First-principles data

[PBEsol] Na3AgIn2 in Fd-3m, cubic, neutral antisite indium on the sodium sublattice (In_Na), 24-atom supercell (remark: doubtful: the average over energy may be far from the value at the Fermi level itself, and can even change the other way): electronic density of states near the Fermi level (within about 0.4 eV) = 0.356 states/eV per atom
[PBE+U] cubic perovskite KMnF3 in Pm-3m (remark: not the ground state): largest single-site spin moment (m_max) = 4.472 μ_B; vs measured: ordered moment 5 μB (perovskite, for Mn)
[PBE] ordered Zr0.5Ti0.5Si2 in F222, orthorhombic, neutral antisite titanium on the zirconium sublattice (Ti_Zr), 36-atom supercell: electronic density of states near the Fermi level (within about 0.4 eV) = 0.357 states/eV per atom
[PBE] thallium magnesium chloride (TlMgCl3) in P6_3/mmc, hexagonal (remark: doubtful: it includes the strain energy of another functional's geometry): E_f = -1.53 eV/atom
[MACE-MPA-0 (machine-learned potential)] LaBiPb2 in P4/mmm, tetragonal (remark: doubtful: the cell and its end members may not have kept one structure): energy of mixing ΔE_mix (reference states: LaPb3 and LaBi3, both in space group Pm-3m) = -8.103 meV atom⁻¹
[RPBE] ZrNiGe2(1 0 0) surface in Pmn2_1, orthorhombic, film 7.9 angstroms in thickness: WF = 3.80 eV
[r2SCAN] trigonal kalsilite (KAlSiO4): a-axis lattice constant = 5.151 Å, c lattice constant = 8.775 Å; vs measured: a = 5.157, c = 8.706 Å (diffraction)
[PBEsol] ordered CdSe0.5Te0.5 in R3m, rhombohedral: a-axis lattice constant = 4.437 Å, c lattice constant = 21.72 Å
[PBE+rVV10L] brucite (MgH2O2), two-dimensional structure, 5L: calculated electronic band gap = 3.33 eV
[PBEsol] CuAl3(0 1 0) surface in C2/m, monoclinic, film 4.2 angstroms in thickness: surface energy = 1.26 J/m^2
[PBEsol] InGaAlN3 in P3m1, neutral Ga vacancy (site 2 of 2), 36-atom cell, from the pure elements: energy of formation = 7.55 eV
[HSE06@PBE] Pb2SSe in P4/nmm, (100) surface, 4.3 Å film: calculated electronic band gap = 2.24 eV; vs measured: bulk PbS0.5Se0.5 (alloy, Fm-3m): band gap 0.33 eV (300 K)
[PBEsol] RbMnSb(1 0 0) surface in P4/nmm, tetragonal, film 11.5 angstroms in thickness (remark: not the ground state): calculated electronic band gap = 0.00 eV
[r2SCAN] Cu3Au-type La3In: volume per atom = 32.7 Å³ per atom; vs measured: volume 32.88 Å³/atom (diffraction)
[PBEsol] In3SbBi2 in Pmm2, neutral In vacancy (site 3 of 4), 24-atom cell (remark: doubtful): electronic density of states near the Fermi level (within about 0.4 eV) = 0.405 states/eV per atom
[PBE] Ge2N2O in Cmc21: calculated max. energy gap near EF = 2.497 eV, calculated energy gap between occupied and unoccupied states = 2.497 eV
[PBEsol] Nb3TaAl8 in Cm: volume per atom = 15.9 Å³ per atom
[MACE-MPA-0 (machine-learned potential)] scheelite-type hafnium germanate, neutral hafnium vacancy (V_Hf), 24-atom cell, chemical potentials of the pure elements: energy of formation = 15.97 eV
[PBEsol] In2AlN3(1 0 0) surface in Cmc2_1, orthorhombic, film 15.3 angstroms in thickness: valence band maximum below the vacuum level = 5.31 eV
[HSEsol] MgZn2O3(11-20) surface in P3m1, trigonal, film 6.5 angstroms in thickness: calculated electronic band gap = 3.36 eV; vs measured: MgZn2O3 (alloy, P63mc): band gap 3.99 eV (film, optical transmission)
[PW91] Pt3Se2S4, sheet (remark: doubtful: it includes the strain energy of another functional's geometry): alloy formation energy referenced to the corresponding PtSe2 and PtS2 sheets = 3.671 meV atom⁻¹
[PBE] Cd6S4TeSe in C222, orthorhombic: longitudinal sound velocity vl (polycrystalline) = 3.739 km/s, transverse elastic wave velocity in the polycrystal = 1.794 km/s, Debye temperature ΘD from the average sound velocity = 197.4 K
[HSE06] GaAl2As2Sb(11-20) surface in P3m1, trigonal, film 8.3 angstroms in thickness: valence band maximum below the vacuum level = 5.45 eV
[SevenNet-0 (machine-learned potential)] Ti4FeCo5Ga2 in Amm2, orthorhombic: volume per atom = 13.0 Å³ per atom
[PBE] Nb2AsP in Pc: E_f = -0.85 eV/atom
[PBEsol] In4Te2SeS, two-dimensional structure: valence band maximum below the vacuum level = 5.66 eV
[r2SCAN] Ba2TiSnO6 in Fm-3m, cubic: E_f = -2.94 eV/atom
[PBE] Ba2TiNbO6 in Fm-3m, cubic: volume per atom = 13.7 Å³ per atom
[PBEsol] NaLaZn3CdP4 in Pm: electron band mass = 0.31 m₀
[MACE-MPA-0+D3(BJ) (machine-learned potential)] Sn3ZnO4 in P-1, triclinic, neutral antisite zinc on the tin sublattice (Zn_Sn) (site 2 of 3), 32-atom cell, chemical potentials of the pure elements (remark: doubtful: it relaxed to a cell whose proportions differ from the given one's by over 8%): energy of formation = 0.83 eV
[r2SCAN+D3(BJ)] tantalum disulfide (TaS2) in R-3m, rhombohedral, two-dimensional structure, 1-layer: mean nearest-neighbour (NN) spacing = 2.468 Å, z_max − z_min of the atomic positions = 3.029 Å, a-axis lattice constant = 3.375 Å
[r2SCAN] ordered Sn0.5Ge0.5S2 in P2/m, monoclinic, two-dimensional structure, 1-layer: calculated minimum direct band gap = 1.453 eV